DFT results

According to GGA-PBEsol, W₅MoN₆ in P3m1 has a cell volume per atom of 11.6 Å³ per atom.
According to GGA-PBE, ZnSe (-2.25% biaxial strain in the (110) plane) has a cell volume per atom of 22.9 Å³ per atom. In the lab, unstrained ZnSe (F-43m) shows a volume of 22.76 Å³/atom (diffraction).
According to GGA-PBEsol, Rb2Cu3S4 in Fmmm has a cell volume per atom of 23.2 Å³ per atom.
According to r²SCAN, Ag₂TlSe₂ in I4/mmm has a cell volume per atom of 24.6 Å³ per atom.
According to r2SCAN+rVV10, Sr2BiNbO6 in Amm2 has a cell volume per atom of 22.4 Å³ per atom.
At the PET-OMAD-S (machine-learned potential) level, InGa₂AlP₄ in R3m shows a cell volume per atom of 21.5 Å³ per atom.
According to GGA-PBE, Ti4Si3Ge in Cmmm has a cell volume per atom of 15.0 Å³ per atom.
According to GGA-PBE, Ni₄GeSi₃ in Pm (-0.8% biaxial strain in the (001) plane) has a cell volume per atom of 12.5 Å³ per atom.
According to r²SCAN, Lu₄Ti₃O₁₂ in R3̄ has a cell volume per atom of 11.1 Å³ per atom.
According to GGA-PBEsol, Mn₃NiN in P4/mmm (+1% uniaxial strain along [110]) has a cell volume per atom of 10.2 Å³ per atom. In the lab, unstrained Mn3NiN (Pm-3m) shows a volume of 11.74 Å³/atom (diffraction).
According to PBEsol+D3(BJ), Al₂PAs in P3m1 (+3.6% biaxial strain in the (0001) plane) has a cell volume per atom of 22.2 Å³ per atom.
According to r²SCAN, ZrMoN₂ in P6̄m2 (+2% biaxial strain in the (10-10) plane) has a cell volume per atom of 11.3 Å³ per atom.
At the r²SCAN level, HfZrTaNb2N5 in Imm2 shows a cell volume per atom of 11.2 Å³ per atom.
According to LAK, ZrSiC2 in P3m1 has a cell volume per atom of 13.6 Å³ per atom.
At the PET-OMAD-S (machine-learned potential) level, SiGe in Cc shows a cell volume per atom of 21.2 Å³ per atom.
At the r²SCAN level, GeBi₂Se₂Te₂ in Imm2 shows a cell volume per atom of 31.9 Å³ per atom.